DFT results

Sb2STe2 in R3m, rhombohedral
functional: r²SCAN+rVV10
remark: doubtful: it includes the strain energy of another functional's geometry
formation energy: -0.2 eV/atom

Zr2TaSi9C12 in P31m
functional: WC
remark: doubtful: it includes the strain energy of another functional's geometry
energy of mixing from TaSi3C4 and ZrSi3C4 in the P3m1 structure: -0.714 meV/atom

Be12Ti in C2/m, monoclinic, neutral missing Be atom (VBe) (12-fold site), in the beryllium-rich limit, using a cell of 26 atoms
functional: PET-OMAD-S (machine-learned potential)
formation energy: 1.5 eV

alpha-GeSe, 2D form, 3L
functional: HSE06@PBE
ionization potential: 4.8 eV
measured: GeSe (orthorhombic layered, Pnma): ionisation energy = 5.48 eV (XPS)

LaNi2SiGe in Fmm2, orthorhombic
functional: revPBE
remark: doubtful: it includes the strain energy of another functional's geometry
energy of mixing from LaNi2Ge2 and LaNi2Si2 in the I4/mmm structure: 0.435 meV/atom

In2PAs(001) slab in P213, cubic, slab thickness = 11.1 Å
functional: PBE+D3
calculated band gap: 0.6 eV

MgCdSn2O6 in R3, rhombohedral, neutral native Mg interstitial (Mg_i), 40 atoms per supercell, pure elements as reference
functional: revPBE+D3(BJ)
remark: doubtful: it includes the strain energy of another functional's geometry
formation energy: -0.1 eV

NaBi in P4/mmm, tetragonal
functional: r²SCAN+D4
density of states within about 0.2 eV of the Fermi level: 0.338 states/eV per atom
mean Fermi velocity: 11.41 10⁵ m/s

6H-SiC, B incorporated on the Si sublattice (BSi) (site 3 of 3), 1 out of 24
functional: PBE+D3(BJ)
calculated widest gap near the Fermi level: 1.873 eV
calculated gap between filled and empty levels: 0.000 eV
measured: undoped SiC (6H, P63mc): band gap = 3.02 eV (indirect)

MoCoNiCu in I-4m2, tetragonal
functional: PET-OMAD-S (machine-learned potential)
volume: 12 Å³/atom

BiSbSe3 in R3m, sheet, 3 layers
functional: LDA
electron affinity: 5.2 eV

Ni(001) slab in Fm-3m, cubic, slab thickness = 10.6 Å
functional: GGA-PBEsol
remark: doubtful: it includes the strain energy of another functional's geometry
surface energy: 2.6 J/m2
measured: Ni (Fm-3m): mean surface energy = 1.81 J/m² (solid at melting point)

wurtzite ZnSe in P63mc, hexagonal, neutral Cu in an interstitial position (Cu_i), in the selenium-rich limit, using a cell of 36 atoms
functional: GGA-PBE
formation energy: 2.5 eV

Pb3Cd2SeTe4(11-20) slab in R-3m, rhombohedral, slab thickness = 8.8 Å
functional: GGA-PBEsol
ionization potential: 4.8 eV

Sc3Y2AlN6 in C2
functional: PET-OMat-S+D3(BJ) (machine-learned potential)
shear modulus (Hill average): 107.8 GPa
Young's modulus (Hill average): 267.5 GPa
highest zone-centre vibration of the computed cell: 629.2 cm⁻¹
energy of mixing from ScYN2 and ScAlN2 in the C2 structure: 58.45 meV/atom

B2 CoAl(110) slab, slab thickness = 22.2 Å
functional: WC
density of states within about 0.2 eV of the Fermi level: 0.491 states/eV per atom

tetragonal PbTiO3 in P4mm, tetragonal, neutral missing Ti atom (VTi), 30-atom supercell
functional: GGA-PBE
largest shift of a host atom: 1.385 Å

SnSSe in P3m1, trigonal, 2D form, 2L
functional: r²SCAN
calculated band gap: 1.1 eV
measured: SnSSe (alloy, P-3m1): band gap = 1.59 eV (nanostructure, diffuse reflectance)

InGa3P4 in P3m1, (11-20) surface, 5.9 Å film
functional: HSE06@PBE
electron affinity: 4.2 eV

GeSi2N4(100) slab in P21/m, monoclinic, slab thickness = 13.5 Å
functional: HSE06@PBE
calculated band gap: 2.7 eV

alpha-LaC2
functional: GGA-PBE
lattice constant a: 3.951 Å
lattice constant c: 6.573 Å
density: 5.275 g/cm³
mean distance to the nearest neighbour: 1.744 Å
shortest distance between two atoms: 1.298 Å
measured: a = 3.934, c = 6.572 Å (diffraction), density = 5.32 g/cm³ (CaC2 type)

Ta4InTe4Se4(001) slab in F-43m, cubic, slab thickness = 16.5 Å
functional: PET-OMAD-S (machine-learned potential)
surface energy: 0.3 J/m2

ε-GaSe, 2D form, 3L
functional: HSE06@PBE
calculated band gap: 1.9 eV
measured: GaSe (P-6m2): optical gap = 2.4 eV (film, 2 layers, photoluminescence)

BaI2 in P-62m, hexagonal, Te incorporated on the I sublattice (TeI) (11-fold site), dopant: Te, 16.7%
functional: r²SCAN
net spin moment of the cell: 1 μB
largest spin moment on one atom: 0.430 μB